Stillinger-Weber (force field) run on ordered Zn0.25Hg0.75S in R3m, rhombohedral (remark: without LO-TO splitting) finished: highest zone-center phonon = 443 cm-1
BEEF-vdW run on Hg3STe2 in Imm2, orthorhombic (remark: without LO-TO splitting) finished: highest zone-center phonon = 212 cm-1
DFT-r2SCAN run on Sr3Ti2PbO9 in P-3m1, trigonal (remark: without LO-TO splitting) finished: highest zone-center phonon = 811 cm-1
DFT-HSE06 run on wurtzite InP in P63mc, +3% shear strain between [11-20] and [0001] (remark: without LO-TO splitting) finished: highest zone-center phonon = 336 cm-1 [experiment: InP (F-43m): highest zone-centre phonon = 304 cm⁻¹ (at room temperature, by Raman scattering, on a single crystal)]
PET-OMAD-S (machine-learned potential) run on rhombohedral antimony in R-3m, rhombohedral, +1.5% biaxial strain in the (10-10) plane (remark: without LO-TO splitting) finished: highest zone-center phonon = 138 cm-1 [experiment: unstrained Sb (rhombohedral beta-antimony, R-3m): highest zone-centre phonon = 150.1 cm⁻¹ (Raman microscopy)]
DFT-r2SCAN run on Cd3SnTe4 in I-42m, tetragonal (remark: without LO-TO splitting) finished: highest zone-center phonon = 141 cm-1
DFT-PBEsol run on BSi2P in I-42d (remark: without LO-TO splitting) finished: highest zone-center phonon = 762 cm-1
DFT-r2SCAN run on Mg2Hg3Zn3Te8 in P3m1 (remark: without LO-TO splitting) finished: highest zone-center phonon = 280 cm-1